With G0W0@PBE, we obtain for monoclinic YCd4O(BO3)3 (space group Cm) (at the r²SCAN equilibrium geometry) a computed least direct gap of 4.14 eV. Calculations on hexagonal VCo3 (space group P63/mmc) with B3LYP yield a lattice constant a of 5.223 Å and a lattice constant c of 12.888 Å. Measurements on it find a = 5.032, c = 12.27 Å (diffraction).